r2SCAN+D3(BJ) run on V3S2Se4 in P-3m1 finished: DOS within ~0.2 eV of E_F = 0.487 states/eV per atom, spin polarisation near the Fermi level = 82.23 %, largest local magnetic moment (spin contribution) = 1.248 μB
r2SCAN+D3(BJ) run on PdSe2Br6 in P-1, under an applied pressure of 1 GPa finished: cell length a = 4.236 Å, length of lattice vector b = 7.313 Å, length of lattice vector c = 8.752 Å, ρ_calc = 4.803 g/cc, average nearest-neighbor distance ⟨d_NN⟩ = 2.371 Å, minimum first-shell coordination distance d_min of Pd = 2.410 Å
r2SCAN+D3(BJ)-ATM+SOC run on TaZrCN in Pmm2, on the lattice of HfZrCN finished: DOS within ~0.2 eV of E_F = 0.222 states/eV per atom
HSE06 run on Mg3Sr3N2Sb2 in Fmmm finished: E_form = -0.77 eV/atom
rMS-RPBEl run on ZnTi2Si in P4/mmm finished: E_form = -0.39 eV/atom
HSE06 run on Zn2Cd4S3Se3 in P3m1 finished: calculated minimum vertical band gap = 1.722 eV
PET-OMat-S (machine-learned potential) run on HgAuCuSiSe4 in I-4 finished: G_Hill = 18.79 GPa, Young's modulus E in the Hill approximation = 50.73 GPa, Γ-point frequency of the computational cell's topmost phonon branch = 371.9 cm^-1, Poisson's ratio (Hill) = 0.350, longitudinal wave velocity of the polycrystalline aggregate = 3.473 km s⁻¹, aggregate shear-wave velocity V_S = 1.667 km s⁻¹
HSE06 run on LaCuGa6 in P4/mmm finished: DOS within ~0.2 eV of E_F = 0.168 states/eV per atom
PBEsol run on Sc2SbSe in P4/mmm finished: DOS within ~0.2 eV of E_F = 0.454 states/eV per atom, average band velocity magnitude at E_F = 5.523 10⁵ m/s, G_Hill = 45.08 GPa, Young's modulus E in the Hill approximation = 113.5 GPa, single-crystal elastic constant C11 = 133.0 GPa, single-crystal elastic constant C12 = 78.84 GPa
r2SCAN run on aluminum orthoniobate in P2/c finished: ⟨d⟩ from the Al site to its 6 NNs = 1.913 Å
optB88-vdW run on Zn4Mg3O7 in R3m, biaxial ε_∥ = +3%, (0001) plane finished: calculated minimum vertical band gap = 1.332 eV
optB88-vdW run on PbZnCu2Se4 in I-42m finished: DOS within ~0.2 eV of E_F = 0.285 states/eV per atom
PBEsol run on AgSrIBr5 in P1 finished: E_form = -0.99 eV/atom
r2SCAN run on CaSrBa2S4 in P2/m (remark: doubtful) finished: conduction-band effective mass = 0.45 m0
SCAN+rVV10 run on CsHF in C2/m finished: calculated minimum vertical band gap = 6.040 eV
LDA (VWN) run on Al2N in R-3m finished: DOS within ~0.2 eV of E_F = 0.179 states/eV per atom
LDA run on Ag2Ca3 in P-3m1 finished: calculated band gap = 0.00 eV
PET-OMat-S (machine-learned potential) run on Cd7S4Te3 in R3m finished: wavenumber of the lowest-lying optical phonon at the Brillouin zone centre (negative if imaginary) = 18.17 cm^-1, orientation-averaged phonon thermal conductivity at 300 K = 2.558 W/mK, κ_L perpendicular to c at 300 K = 2.699 W/mK, c-axis phonon thermal conductivity κ_ph at T = 300 K = 2.276 W/mK, average κ_L at 300 K (isotopically pure) = 2.588 W/mK
PET-MAD-S 1.6 (machine-learned potential) run on K3H2F in P-3m1 (remark: without LO-TO splitting) finished: highest Γ-point phonon frequency = 801 cm^-1
HSE06 run on BaCaMo2O8 in I-4 finished: formation energy referenced to the I41/a phases of BaMoO4 and CaMoO4 = 31.34 meV atom⁻¹
PET-OMat-S (machine-learned potential) run on magnesium metavanadate in C2/m, biaxial ε_∥ = -0.8%, (010) plane finished: wavenumber of the lowest-lying optical phonon at the Brillouin zone centre (negative if imaginary) = 108.5 cm^-1
r2SCAN+SOC run on V4C3 in C2/m finished: cell volume per atom = 9.9 Å³/atom
r2SCAN run on Mn2Fr2Br5Cl in Amm2 (remark: not the ground state) finished: magnetic moment = 1.00 Bohr magnetons per atom
r2SCAN0 run on orthorhombic lanthanum indium oxide, -1.5% axial strain in the [100] direction finished: cell volume per atom = 13.8 Å³/atom [measured: unstrained LaInO3 (Pnma): volume 13.97 Å³/atom (295 K, diffraction)]
PBEsol run on strontium dialuminate in C2/c, -1% axial strain in the [010] direction finished: static dielectric constant ε_0 = 8.1
EV93 run on AgAu3La2 in Pmm2 finished: DOS within ~0.2 eV of E_F = 0.804 states/eV per atom
r2SCAN run on ZnMgO2 in Pmn2_1 finished: wavenumber of the lowest-lying optical phonon at the Brillouin zone centre (negative if imaginary) = 73.65 cm^-1, orientation-averaged phonon thermal conductivity at 300 K = 25.99 W/mK, average κ_L at 300 K (isotopically pure) = 27.50 W/mK
PBEsol run on WRuAg2 in Amm2 finished: cell volume per atom = 15.5 Å³/atom
DD-r2SCANH run on Al2GaPAs2 in I-4m2, -2% axial strain in the [001] direction finished: calculated minimum vertical band gap = 2.169 eV
LDA run on AlNiPdZr in F-43m finished: DOS within ~0.2 eV of E_F = 0.747 states/eV per atom, average band velocity magnitude at E_F = 3.695 10⁵ m/s
WC run on CaSrS2 in P4/mmm, +3% biaxial strain in (001), no Poisson relaxation finished: E(ε) − E(0) = 17.68 meV atom⁻¹, average in-plane stress (σ_xx + σ_yy)/2 (tensile > 0) = 3.716 GPa
SCAN+rVV10 run on tetragonal lead(II) titanate in P4mm, biaxial ε_∥ = +3%, (110) plane finished: cell volume per atom = 13.2 Å³/atom [measured: unstrained PbTiO3 (P4mm): volume 12.63 Å³/atom (diffraction)]